Simulation summary

r2SCAN+rVV10 predicts that niobium tetrachloride(312̄) in C2/m has a γ_surf of 0.24 J/m^2.

r2SCAN+rVV10 gives La3AlO in Pm-3m a direction-averaged CLTE at room temperature (full QHA with r2SCAN) of 9.9 ppm/°C and an absolute ratio of negative- to positive-Grüneisen mode contributions to thermal expansion at room temperature, calculated with vdW-corrected r²SCAN of 0.00 %.

r2SCAN gives Hf₅MgN₆ in C2/m a K_0 of 261 GPa.

Experimentally, Au2K (P63/mmc) has a volume of 22.34 Å³/atom (diffraction). r2SCAN predicts that C14 Laves phase Au₂K has a V/N of 22.8 Å³/atom.

r2SCAN+rVV10 gives Ga₂GeSe in I4̄2d a hole effective mass in the heaviest direction of 0.57 m_e, an energy separation to the next band at the valence band maximum of 0.00 eV, a smallest energy separation to the next band among states near the valence band maximum of 0.00 eV and a depth of the highest opposite-spin valence state below the valence band maximum of 0.00 eV.

phonons alone in r2SCAN, at 300 K predicts that Y₅TlTe₄ in I4/m has a r2SCAN electron mean free path at room temperature of 6.8 nm.

HSE06, on the structure from r2SCAN+U gives VGaNaO₄ in P2/c an ε_∞ of 3.68.

r2SCAN predicts that Hf2CuSi2 in C2/m has a width of the hyperbolic energy window of 0.00 eV, a CIELAB chroma C*_ab of 3, a L* of 75, a color coordinate a* of -1, a CIELAB b* of 3 and a minimum ħω_p over polarizations of 3.22 eV.

Experiment gives V2O5 (Pmmn) a refractive index of 2.42. r2SCAN+U gives α-vanadium pentoxide a theoretical Kane energy at the minimum direct band gap of 0.00 eV, a theoretical offset of the absorption edge above E_g of 0.42 eV, a double refraction for 589 nm light of 0.207 and a refractive index at a wavelength of 589 nm of 2.62.

r2SCAN+rVV10 gives HgPbS in Cmme a red-green coordinate a* minus yellow-blue coordinate b* of 7.0.

r2SCAN gives Ta₅Si₃N(112̄2) in P6₃/mcm a γ_surf of 2.15 J/m^2.

r2SCAN gives Sm6RuO12 in R-3 a mass per unit volume of 7.24 g cm⁻³ and an energy above the lowest-energy combination of other phases of 31 meV per atom.

r2SCAN+rVV10 gives 1T-germanium disulfide in P3̄m1 a lattice thermal conductivity κ_a at room temperature from r2SCAN BTE calculations of 12.12 W/mK, a κ_lat,b (300 K, BTE, r2SCAN) of 12.12 W/mK, a c-axis phonon thermal conductivity κ_ph at room temperature (Boltzmann transport equation, r²SCAN meta-GGA) of 2.10 W/mK, a phonon MFP at 50% of cumulative κ_L at room temperature from the Boltzmann transport equation with r2SCAN of 31.2 nm, an isotope-pure κ_ph at room temperature, averaged over directions (BTE, r2SCAN) of 8.90 W/mK and a four-phonon contribution to the total scattering rate of heat-carrying phonons at room temperature (BTE, r2SCAN) of 4.0 %.

r2SCAN gives GaRu₃Ge₂ in P3̄m1 a ρ(300 K) for 8 nm × 8 nm wire from r2SCAN of 22.1 μΩ-cm.

PBEsol gives GaBiTeO₆ in P312 a magnetic moment of 0.00 μB per atom.

r2SCAN with spin-orbit coupling predicts that BiSrO₃ in R3 (temperature: 900, doping: 19) has a m*_cond (10¹⁹ electrons/cm³, 900 K) of 10.05 m_e, a peak thermoelectric power factor (PF) for electrons at 900 K with a constant relaxation time of 10 fs of 9.7 μW/(cm K²), a maximum n-type power factor along the best axis at 900 K (τ = 10 fs) of 10.4 μW/(cm K²), a conductivity effective mass m*_c for 10¹⁹ cm⁻³ p-type doping at 900 K of 18.23 m_e, a p-type PF_max (900 K, τ = 10 fs) of 9.9 μW/(cm K²) and a p-type PF_max (best axis, 900 K, τ = 10 fs) of 12.2 μW/(cm K²).

As measured, BaBiO3 (orthorhombic) has a density of 7.88 g/cm³. PBEsol predicts that barium bismuthate in Pm3̄m has a mass per unit volume of 7.93 g cm⁻³, an energy above the lowest-energy combination of other phases of 32 meV per atom and a total density of states (TDOS) at E_F of 0.17 per eV per atom.

r2SCAN+U gives cobalt dioxide in C2/m a Λ_50 (r2SCAN+U phonon BTE, 300 K) of 91.9 nm and a Γ_4ph/Γ_total of heat-carrying phonons at room temperature (r2SCAN+U, BTE) of 4.0 %.

isotropic Eliashberg theory in r2SCAN predicts that Sc₈As₄Se₃ in C2/m has a r2SCAN superconducting transition temperature from isotropic Eliashberg theory including any spin-orbit correction of 0.0 K.

r2SCAN+rVV10 gives Cd₅Na₇(201̄) in C2/m a γ_surf of 0.41 J/m^2.

Eliashberg theory (on r2SCAN's linear response, with PBEsol's spin-orbit correction) gives Sn2S3 in P-3m1 a Sommerfeld constant from r2SCAN with any spin-orbit coupling correction included of 3.02 mJ/(mol K²), an anisotropic Eliashberg Tc with the r2SCAN functional (incl. SOC correction, if any) of 1.0 K, an EPC constant λ of 0.547, a r2SCAN superconducting transition temperature from isotropic Eliashberg theory including any spin-orbit correction of 0.7 K, a relative spread of the superconducting gap over the Fermi surface (r2SCAN, with any SOC correction) of 124 % and a clean-limit London penetration depth (r2SCAN, with any spin-orbit correction) of 136 nm.

PET-OMAD, anharmonic (SCPH), on a structure that the potential relaxed and DFT didn't gives GaTi₃N in Cmcm (temperature: 300) a lowest static mode wavenumber in the superlattice at room temperature from SCPH using a machine-learned force field of 71 cm^-1, a static frequency of the softest cell-doubling mode at room temperature (SCPH, machine-learned potential) of 80 cm^-1, an anharmonicity measure σ including zero-point motion at room temperature from SCPH with a machine-learned potential of 0.16, a vibrational free energy F_vib at room temperature (SCPH, ML potential) of 23.2 meV per atom, a dynamical stabilization temperature (SCPH, machine-learned potential) of 0.0 K and a lattice anharmonicity σ at room temperature (SCPH with a machine-learned force field, zero-point effects omitted) of 0.14.

r2SCAN+rVV10 predicts that Nb₃SBr₆Cl in P3m1 has a K_0 of 34 GPa.

Boltzmann equation in r2SCAN, with Te's mass set to 79 predicts that CuZn2AlTe4 in I-42m (temperature: 300, mass of: Te, mass: 79.0) has a Tr(κ_ph)/3 at room temperature from the phonon Boltzmann equation at the r2SCAN level, with one atomic species assigned a different mass of 9.03 W/mK, a maximum directional κ_L at room temperature from the r2SCAN phonon Boltzmann transport equation with one element's mass modified of 9.12 W/mK, a lowest directional κ_L at room temperature (r2SCAN, phonon BTE, mass of one element altered) of 8.98 W/mK, a lattice thermal conductivity anisotropy κ_max/κ_min at room temperature with one element's mass changed (BTE, r2SCAN) of 1.02, a κ_lat (avg., isotopically pure, 300 K, r2SCAN-BTE, mass of one element modified) of 9.21 W/mK and a mean relative phonon linewidth at room temperature (BTE, r2SCAN, one element's mass changed) of 1.11 %.